Computed values

BLYP predicts that K2Au2ZrTe4 in #21 has a volume of 36.9 Å³ per atom.
EAM (force field) predicts that Ta5Pt in #65 has a volume of 17.9 Å³ per atom.
r²SCAN predicts that Ag4PdSn in #5 has a volume of 17.6 Å³ per atom.
MACE-MPA-0 (machine-learned potential) gives MnCo3Ni4Al8 in #139 a volume of 11.9 Å³ per atom.
MACE-MPA-0 (machine-learned potential) gives Sc3Cu3SeS5 in P31m a volume of 18.9 Å³ per atom.
r²SCAN predicts that Al8As3PSb4 in #5 has a volume of 25.6 Å³ per atom.
r²SCAN predicts that NiAu5Cu6 in #65 has a volume of 13.9 Å³ per atom.
MACE-MPA-0 (machine-learned potential) predicts that cotunnite-type MnF2 in #62 (remark: not the ground state) has a volume of 11.9 Å³ per atom. Experimentally, MnF2 (P42/mnm) has a volume of 13.11 Å³/atom (diffraction).
PBEsol predicts that Ti4AuZn in P4/mmm has a volume of 16.1 Å³ per atom.
MACE-MPA-0 (machine-learned potential) predicts that KInS2 in Pna21 has a volume of 29.9 Å³ per atom. In the lab, KInS2 (C2/c) shows a volume of 27.91 Å³/atom (diffraction).
PET-OMat-S+D3(BJ) (machine-learned potential) gives Ga4TeSeS2 in Pm a volume of 24.5 Å³ per atom.
PBEsol predicts that Ni6BSn2 in #225 has a volume of 11.8 Å³ per atom.
HSE12s predicts that AgCu2Al2In2 in #38 has a volume of 17.7 Å³ per atom.
PBEsol predicts that Lu8O8H5F3 in #160 has a volume of 11.9 Å³ per atom.
HSE06 gives ZrO2 in Pnma a volume of 14.4 Å³ per atom. In experiments on ZrO2 (P21/c), the volume is 11.72 Å³/atom (diffraction).
PBEsol gives Au5Sn in #155 a volume of 17.9 Å³ per atom. When Au5Sn (R32) is measured, the volume is 17.88 Å³/atom (diffraction).